Simulation summary

rock-salt PbSe (Fm-3m), (110) surface, 8.8 Å film
functional: PBE
E_vac − E_VBM: 4.70 eV

cubic dititanium carbide
functional: LDA
D(E) averaged from about 0.4 eV below to about 0.4 eV above EF: 0.511 states/eV per atom

rhombohedral bismuth(III) selenide
functional: r2SCAN+D3(BJ)
orientationally averaged effective hole mass (harmonic average): 0.145 m_0
experiment: hole mass 0.12 m_e

θ-Al2O3 (C2/m), (100) surface, 5.8 Å film
functional: PBEsol
E_vac − E_VBM: 7.03 eV

Al1 As6 Ga1 In4(010) surface (Cm, No. 8), slab thickness = 18.9 Å
functional: PBE
remark: doubtful: it includes the strain energy of another functional's geometry
surface energy per unit area: 0.50 J m⁻²

STO (SrTiO3) (Cm, No. 8), vanadium substituting for Ti, 16.7% V doping, +0.75% biaxial strain in the (11-20) plane
functional: PBE
net μ_spin per cell: 1 μ_B
largest local magnetic moment (spin contribution): 0.802 μ_B

In2PSb (R3m)
functional: PBE
formation energy per atom: -0.12 eV atom⁻¹

C2 Mg1 Y2(11-20) surface (P-6m2, No. 187), slab thickness = 3.7 Å
functional: LDA
D(E) averaged from about 0.2 eV below to about 0.2 eV above EF: 0.534 states/eV per atom

ordered NiGe0.5Si0.5(100) surface (Pmn2_1, No. 31), slab thickness = 5.1 Å
functional: RPBE
remark: doubtful: it includes the strain energy of another functional's geometry
surface energy per unit area: 1.36 J m⁻²

Al1 Ga1 N1 P1 (P3m1, No. 156)
functional: HSE06
calculated Eg^dir: 0.266 eV

Au1 Cu1 Ti2(110) surface (P4mm, No. 99), slab thickness = 4.5 Å
functional: PET-OMAD-S (machine-learned potential)
surface energy per unit area: 1.73 J m⁻²

α-cristobalite germania, Sb substituting for Ge, 1 of 8 replaced
functional: PBE
net μ_spin per cell: 1 μ_B
largest local magnetic moment (spin contribution): 0.349 μ_B

alpha-Ga4GeO8
functional: HSE06@PBE
calculated largest gap near EF: 4.082 eV
calculated highest occupied to lowest unoccupied eigenvalue gap: 4.082 eV

Bi1 Co1 Ti1(110) surface (F-43m, No. 216), slab thickness = 10.5 Å
functional: LDA
remark: doubtful: it includes the strain energy of another functional's geometry
surface energy per unit area: 1.79 J m⁻²

In2 N4 Sc1 Y1(010) surface (C2/m, No. 12), slab thickness = 8.4 Å
functional: PBE
⟨dNN⟩: 2.233 Å
slab thickness between the outermost nuclei: 6.741 Å
closest atom–atom distance: 2.109 Å

1T-tantalum(IV) sulfide, ultrathin sheet, N = 3 layers
functional: LDA
work function Φ: 5.38 eV
experiment: TaS2 (P-3m1): work function 5.2 eV

carbon (C) (Fd-3m, No. 227)
functional: PBE
cell length a: 3.572 Å
ρ_calc: 3.502 g/cc
⟨dNN⟩: 1.547 Å
average distance from C to its 4 nearest neighbors: 1.547 Å
experiment: a = 3.57 Å (cubic, 298 K), density 3.513 g/cm³ (diamond, theoretical density)

C2 Ta1 Zr1(10-10) surface (R-3m, No. 166), slab thickness = 3.7 Å
functional: PBEsol
⟨dNN⟩: 2.123 Å
slab thickness between the outermost nuclei: 2.422 Å
closest atom–atom distance: 2.056 Å

CoFe, (110) film, about 10 Å thick, with Pt for the outermost Fe
functional: PBEsol
work function Φ: 5.50 eV

Mg8O7N (Fmmm), close pair
functional: SevenNet-l3i5 (machine-learned potential)
E_int of the pair (< 0 for attraction): 0.231 eV

ZrTi2N3 (P-3m1), Sn substituting for Zr, 1 in 4
functional: PBE
D(E) averaged from about 0.4 eV below to about 0.4 eV above EF: 0.399 states/eV per atom

Ge5 P6 Si1 (Cm, No. 8)
functional: LDA
remark: doubtful: it includes the strain energy of another functional's geometry
formation energy per atom: -0.03 eV atom⁻¹

ordered NiS0.5Se0.5(11-20) surface (P-6m2, No. 187), slab thickness = 7.0 Å
functional: PBEsol
⟨dNN⟩: 2.225 Å
slab thickness between the outermost nuclei: 6.979 Å
closest atom–atom distance: 2.180 Å

stishovite (silicon dioxide) (P4_2/mnm, No. 136), (100) face, slab thickness = 12.6 Å
functional: LAK
conduction band minimum below the vacuum level: 3.39 eV
experiment: SiO2 (amorphous): electron affinity 0.9 eV (300 K, approximate)

B2 Ba2 Ca1 O6(100) surface (C2/m, No. 12), slab thickness = 4.2 Å
functional: PBE+D3(BJ)
conduction band minimum below the vacuum level: 0.67 eV

ordered Sc0.8In0.2N(100) surface (C2/m, No. 12), slab thickness = 9.2 Å
functional: MACE-MPA-0+D3(BJ) (machine-learned potential)
surface energy per unit area: 3.42 J m⁻²

ordered Ga0.5Al0.5As(010) surface (Cm, No. 8), slab thickness = 6.0 Å
functional: LDA
E_vac − E_VBM: 5.24 eV

Br2 Cu1 Li1 (P-4m2, No. 115), ultrathin sheet, N = 2 layers
functional: rSCAN
calculated electronic band gap: 2.55 eV

rutile titania(100) surface, slab thickness = 13.9 Å
functional: PBE
conduction band minimum below the vacuum level: 5.39 eV
experiment: TiO2 (rutile, P42/mnm): electron affinity 3.9 eV (approximate)

wurtzite zinc sulphide(11-20) surface, slab thickness = 5.8 Å
functional: HSE06@PBE
E_vac − E_VBM: 7.04 eV
experiment: ZnS (phase not stated): ionisation energy 7.5 eV (photothreshold)

Li1 Na1 Nb2 O6 (R3, No. 146)
functional: r²SCAN
calculated electronic band gap: 3.59 eV

corderoite (Hg3S2Cl2) (I213)
functional: PBE
calculated largest gap near EF: 1.946 eV
calculated highest occupied to lowest unoccupied eigenvalue gap: 1.946 eV
experiment: band gap 2.56 eV (indirect)